Calculated properties

CdZn5Se6 (space group P-4m2) by DD-r²SCANH → calculated smallest direct gap 2.561 eV; vs observed: CdZn5Se6 (alloy, F-43m): band gap 2.43 eV (295 K, free-exciton photoluminescence)
In4NP3 (space group No. 160), +2% biaxial strain in the (0001) plane by PBEsol → volume 23.4 Å³ per atom
ordered Sc0.5Al0.5N (space group No. 129) by PET-OMAD-S (machine-learned potential) → elastic constant C44 196.7 GPa, Poisson's ratio (Hill average) 0.182, longitudinal speed of sound in a polycrystal 10.29 km/s, transverse speed of sound in a polycrystal 6.413 km/s, elastic Debye temperature 981.2 K
MgZrGa2 (space group No. 123) by HSE06 → volume 17.9 Å³ per atom